Calculated properties

Within r2SCAN+U fit to orders, Monte Carlo, Ba2NiF6 (#139) is found to have a Néel temperature from energy mapping of 76 K. When Ba2NiF6 (I4/mmm) is measured, the Néel temperature is 93 K.
Th(PO4)Cl (#14) was studied in r2SCAN+rVV10, where its bulk modulus K equals 81 GPa.
MgGa2Se4 (I-4) was studied in DFT-r2SCAN, where its magnetization M equals 0.00 μB per atom.
Sr6Bi2O9 (P2) was studied in DFT-r2SCAN, where its magnetization M equals 0.00 μB per atom.
Within DFT-PBE, Fe3CoPt2 (P-3m1) is found to have a magnetization M of 1.93 μB per atom.
Yb2CdPb (#225) was studied in DFT-r2SCAN, where its bulk modulus K equals 44 GPa.
Within DFT-r2SCAN, BaMnN2 (I-42d) is found to have a cell volume per atom of 15.6 Å³/atom.
Within DFT-r2SCAN, dimagnesium silicate (Mg2SiO4) (#74) is found to have a D_calc of 3.48 g/cm^3, a ΔE vs. competing phases of 162 meV atom⁻¹ and an atomization energy per atom of 5.70 eV/atom. As measured, Mg2SiO4 (forsterite, Pnma) has a density of 3.222 g/cm³.
Hg2GeF6 (#12) was studied in PBE0, where its magnetization M equals 0.00 μB per atom.
LuHfN2Br (R-3m) was studied in DFT-HSE06, where its theoretical min. direct gap equals 2.74 eV.
arsenic(III) telluride (As2Te3) (#62) was studied in r2SCAN+rVV10, where its cell volume per atom equals 32.1 Å³/atom. In experiments on As2Te3 (C2/m), the volume is 28.25 Å³/atom (diffraction).
U2TaWN6 (#12) was studied in DFT-r2SCAN, where its magnetization M equals 0.00 μB per atom.
Within r2SCAN+U, CrSi2O5 (#12) is found to have a D_calc of 2.60 g/cm^3 and a ΔE vs. competing phases of 65 meV atom⁻¹.
Within r2SCAN+rVV10, SrP2O4F4 (C2/c) is found to have a Debye velocity vD of 3.35 km s⁻¹, a maximum speed of sound in any direction of 7.41 km s⁻¹, a minimum sound velocity over all directions of 2.26 km s⁻¹, an acoustic impedance Z (polycrystal) of 20.6 MRayl and an amorphous limit of the lattice thermal conductivity at 300 K from the Cahill model of 1.09 W m⁻¹ K⁻¹.
BiAu3S3 (#173) was studied in r2SCAN+D4, where its cell volume per atom equals 23.6 Å³/atom.
Within an optimally tuned hybrid, CaSi2B2O8 (#62) is found to have a theoretical VBM–CBM gap of 9.68 eV.
BaMg2Ge2 (#139) was studied in DFT-r2SCAN, where its magnetization M equals 0.00 μB per atom.
La2O2Te (I4/mmm) was studied in DFT-r2SCAN, where its cell volume per atom equals 22.5 Å³/atom. Measurements on it find a volume of 22.13 Å³/atom (diffraction).
KLiPdS2 (C2/m) was studied in r2SCAN+rVV10, where its ΔEf equals -1.00 eV/atom.
Rb3Mn2As2F13 (#12) was studied in r2SCAN+U, where its cell volume per atom equals 15.8 Å³/atom.
Within DFT-r2SCAN, KH2PO4 (Fdd2) is found to have a high-frequency dielectric constant ε∞ (r2SCAN) of 2.24. As measured, KH2PO4 (I-42d) has an electronic permittivity of 2.16 (single crystal, at 500 nm, along c, square of index near 500 nm, not long-wavelength limit).
Ti4Ag (I4/mmm) (no spin) was studied in DFT-r2SCAN, where its D_calc equals 5.79 g/cm^3, its atomization energy per atom equals 4.30 eV/atom and its Fermi-level density of states equals 1.40 per eV per atom.
KIr2Ge2 (#139) was studied in DFT-r2SCAN, where its magnetization M equals 0.00 μB per atom.
zinc-blende indium(III) antimonide was studied in r2SCAN+rVV10, where its magnetization M equals 0.00 μB per atom.